First-principles data

According to PBEsol, CuK5Sb2 in R-3m (+1.2% biaxial strain in the (0001) plane) has an a-axis length of 5.961 Å, a unit cell dimension c of 27.80 Å, a volumetric mass density of 2.927 g/cm^3, a mean NN distance of 3.159 Å, a shortest Cu–X distance (X in the first shell) of 2.469 Å and a longest Cu bond length in the first coordination shell of 2.469 Å. At the r²SCAN level, Li2AuSb in F-43m shows an a-axis length of 6.544 Å, a volumetric mass density of 7.883 g/cm^3 and a mean NN distance of 2.834 Å. As measured, Li2AuSb (F-43m) has a = 6.442 Å (Li2EX series). According to PBEsol, Fe2Cr in Fmmm (remark: not the ground state) has an a-axis length of 2.837 Å, a b of 3.897 Å, a unit cell dimension c of 11.85 Å, a volumetric mass density of 8.302 g/cm^3 and a mean NN distance of 2.410 Å. According to PBEsol, PbSnSeTe in P4/mmm has an a-axis length of 4.396 Å, a unit cell dimension c of 6.190 Å, a volumetric mass density of 7.393 g/cm^3 and a mean NN distance of 3.095 Å. At the PBE level, Ni6La6P17 in I-43m shows an a-axis length of 10.19 Å. In experiments on Ni6La6P17 (I-43m), a = 10.169 Å (X-ray diffraction). According to PBEsol, Cu5Ni4Co in P-6m2 (remark: doubtful) has an a-axis length of 2.458 Å, a unit cell dimension c of 20.50 Å, a volumetric mass density of 9.464 g/cm^3, a mean NN distance of 2.458 Å, a shortest Co–X distance (X in the first shell) of 2.458 Å and a longest Co bond length in the first coordination shell of 2.491 Å. According to PBE, Cd3Hg2Te5 in R3m has an a-axis length of 4.696 Å, a unit cell dimension c of 57.36 Å, a volumetric mass density of 6.259 g/cm^3, a mean NN distance of 2.871 Å, a shortest Cd–X distance (X in the first shell) of 2.867 Å and a longest Cd bond length in the first coordination shell of 2.873 Å. At the PBE level, TiCo3Si8 in Cmmm (at 4 GPa) shows an a-axis length of 7.053 Å, a b of 12.57 Å, a unit cell dimension c of 3.674 Å, a volumetric mass density of 4.581 g/cm^3, a mean NN distance of 2.321 Å and a mean Ti-site bond distance (CN = 8) of 2.539 Å. At the PBEsol level, CSi7 in Cm (-1.5% biaxial strain in the (001) plane) shows an a-axis length of 11.95 Å, a b of 3.573 Å, a unit cell dimension c of 6.401 Å, a volumetric mass density of 2.570 g/cm^3, a mean NN distance of 2.116 Å and a shortest C–X distance (X in the first shell) of 1.897 Å. According to PBEsol, Co5CuS8 in F-43m (-0.5% biaxial strain in the (111) plane) has an a-axis length of 9.220 Å, a volumetric mass density of 5.209 g/cm^3, a mean NN distance of 2.165 Å, a shortest Cu–X distance (X in the first shell) of 2.193 Å, a longest Cu bond length in the first coordination shell of 2.195 Å and a strain component in the direction normal to (111) of 0.578 %. At the PBE+U level, GdNi9Zn2 in R-3m shows an a-axis length of 4.815 Å and a unit cell dimension c of 23.22 Å. At the PBE+D3(BJ) level, Ga2S2Se in P-3m1 (at 2 GPa) shows an a-axis length of 3.651 Å, a unit cell dimension c of 9.369 Å, a volumetric mass density of 4.339 g/cm^3, a longest Ga bond length in the first coordination shell of 2.346 Å and a volume strain εV of -4.593 %. According to LDA, tricesium bismuthide in Fm-3m (at 2 GPa) has an a-axis length of 8.631 Å, a volumetric mass density of 6.279 g/cm^3, a mean NN distance of 3.737 Å and a mean Bi-site bond distance (CN = 8) of 3.737 Å. In the lab, Cs3Bi (cubic, Fd-3m) at ambient pressure shows a density of 5.01 g/cm³ (calculated (X-ray) density). At the PBE level, GaZn4Ni5 in P4/m (-3.6% uniaxial strain along [001]) shows an a-axis length of 6.720 Å, a unit cell dimension c of 2.677 Å, a volumetric mass density of 8.581 g/cm^3, a mean NN distance of 2.490 Å, a shortest Ni–X distance (X in the first shell) of 2.473 Å and a longest Ni bond length in the first coordination shell of 3.099 Å. According to r²SCAN, MoNaSO in R3m (+2% biaxial strain in the (0001) plane) has an a-axis length of 3.163 Å, a unit cell dimension c of 19.36 Å, a volumetric mass density of 4.959 g/cm^3, a mean NN distance of 2.293 Å, a shortest Mo–X distance (X in the first shell) of 2.243 Å and a longest Mo bond length in the first coordination shell of 2.388 Å. According to PBEsol, TaNb5N6 in C2/m (+2% biaxial strain in the (001) plane) has an a-axis length of 16.39 Å, a b of 3.137 Å, a unit cell dimension c of 5.305 Å, a volumetric mass density of 9.366 g/cm^3, a mean NN distance of 2.176 Å and a shortest N–X distance (X in the first shell) of 2.103 Å. At the PBE level, HfGeSi4N8 in I-4 (-4.5% biaxial strain in the (001) plane) shows an a-axis length of 6.463 Å, a unit cell dimension c of 7.124 Å, a volumetric mass density of 5.307 g/cm^3, a mean NN distance of 1.765 Å, a shortest Hf–X distance (X in the first shell) of 1.992 Å and a longest Hf bond length in the first coordination shell of 1.992 Å. According to PBE, Ti3NiSi4 in Pmc21 (+1% biaxial strain in the (001) plane) has an a-axis length of 3.683 Å, a b of 9.712 Å, a unit cell dimension c of 6.479 Å, a volumetric mass density of 4.508 g/cm^3, a mean NN distance of 2.450 Å and a shortest Si–X distance (X in the first shell) of 2.393 Å. According to PBE+D3(BJ), ZrHf4S2Se8 in P-3m1 (at 1.5 GPa) has an a-axis length of 3.668 Å, a unit cell dimension c of 29.36 Å, a volumetric mass density of 7.285 g/cm^3, a mean NN distance of 2.625 Å, a shortest S–X distance (X in the first shell) of 2.533 Å and a longest S bond length in the first coordination shell of 2.533 Å. According to r²SCAN, ordered Sn0.5Ge0.5O2 in Pnc2 has an a-axis length of 5.007 Å, a b of 4.558 Å, a unit cell dimension c of 5.541 Å, a volumetric mass density of 6.705 g/cm^3, a mean NN distance of 1.894 Å and a shortest O–X distance (X in the first shell) of 1.858 Å. At the PBEsol level, Al3In3Ag2Co2 in Pm shows an a-axis length of 5.280 Å, a b of 4.174 Å, a unit cell dimension c of 7.866 Å, a volumetric mass density of 7.270 g/cm^3, a mean NN distance of 2.506 Å and an angle between the a and c axes of the conventional cell of 90.11 degrees. According to r²SCAN, HfTiRu2O8 in P2/m (+2.4% uniaxial strain along [100]) has an a-axis length of 4.733 Å, a b of 3.093 Å, a unit cell dimension c of 9.099 Å, a volumetric mass density of 6.937 g/cm^3, a mean NN distance of 1.989 Å and a shortest Ti–X distance (X in the first shell) of 1.984 Å. According to r²SCAN, hedenbergite (FeCaSi2O6) (-2.25% uniaxial strain along [001]) has an a-axis length of 9.881 Å, a b of 9.043 Å, a unit cell dimension c of 5.086 Å, a volumetric mass density of 3.720 g/cm^3, a mean NN distance of 1.733 Å and a shortest Si–X distance (X in the first shell) of 1.591 Å. When FeCaSi2O6 (C2/c) is measured, a = 9.851, b = 9.021, c = 5.252 Å (powder XRD, on the paper's own axes). When unstrained FeCaSi2O6 (hedenbergite, C2/c) is measured, the density is 3.632 g/cm³ (X-ray density). According to PBE+U, Bi2VScO6 in C2/c has an a-axis length of 9.835 Å, a b of 5.769 Å, a unit cell dimension c of 10.12 Å and an angle between the a and c axes of the conventional cell of 109.6 degrees. According to PBEsol, Zn7S4Se3 in R3m (+2.4% biaxial strain in the (0001) plane) has an a-axis length of 3.966 Å, a unit cell dimension c of 65.48 Å, a volumetric mass density of 4.595 g/cm^3, a mean NN distance of 2.370 Å, a shortest Se–X distance (X in the first shell) of 2.434 Å and a longest Se bond length in the first coordination shell of 2.446 Å. According to PBEsol, NiFeMn2 in P4mm (remark: doubtful) has an a-axis length of 2.449 Å, a unit cell dimension c of 7.004 Å, a volumetric mass density of 8.871 g/cm^3, a mean NN distance of 2.441 Å, a shortest Fe–X distance (X in the first shell) of 2.444 Å and a longest Fe bond length in the first coordination shell of 2.485 Å. According to PBE, beta-Sn3N4 in P63/m (-3% uniaxial strain along [0001]) has an a-axis length of 9.009 Å, a unit cell dimension c of 3.367 Å, a volumetric mass density of 5.783 g/cm^3, a mean NN distance of 2.039 Å, a shortest N–X distance (X in the first shell) of 2.037 Å and a longest N bond length in the first coordination shell of 2.075 Å. Measurements on unstrained Sn3N4 (γ, spinel, Fd-3m) find a density of 7.42 g/cm³. According to PBEsol, Fe3PdN in Pm-3m has an a-axis length of 3.800 Å, a volumetric mass density of 8.717 g/cm^3 and a mean NN distance of 2.057 Å. When it is measured, a = 3.866 Å (perovskite-like, M on 1a corner site). At the PBE level, Co2VTiSi2 in Pmn2_1 (-1.5% biaxial strain in the (001) plane) shows an a-axis length of 3.567 Å, a b of 5.943 Å, a unit cell dimension c of 6.959 Å, a volumetric mass density of 6.141 g/cm^3, a mean NN distance of 2.346 Å and a shortest V–X distance (X in the first shell) of 2.512 Å. According to PBEsol, ordered Zr0.5Ti0.5Si2 in C2/m (-1.6% biaxial strain in the (100) plane) has an a-axis length of 14.16 Å, a b of 3.547 Å, a unit cell dimension c of 7.100 Å, a volumetric mass density of 4.683 g/cm^3, a mean NN distance of 2.482 Å and a shortest Si–X distance (X in the first shell) of 2.334 Å. At the PBE level, AlGaIn2O6 in P-6m2 (-1% biaxial strain in the (0001) plane) shows an a-axis length of 3.293 Å, a unit cell dimension c of 12.22 Å, a volumetric mass density of 6.109 g/cm^3, a mean NN distance of 1.981 Å, a shortest Ga–X distance (X in the first shell) of 1.901 Å and a longest Ga bond length in the first coordination shell of 2.008 Å. According to r²SCAN, InAgAsCl in P3m1 (-2% biaxial strain in the (0001) plane) has an a-axis length of 4.201 Å, a unit cell dimension c of 7.185 Å, a volumetric mass density of 5.037 g/cm^3, a mean NN distance of 2.544 Å, a shortest Ag–X distance (X in the first shell) of 2.505 Å and a longest Ag bond length in the first coordination shell of 2.732 Å.